First-principles data

We ran LAK on beta-gallium nitride (at 3 GPa) and found that its volume per atom is 11.6 Å3/atom. In the lab, GaN (P63mc) at ambient pressure shows a volume of 11.52 Å³/atom (diffraction).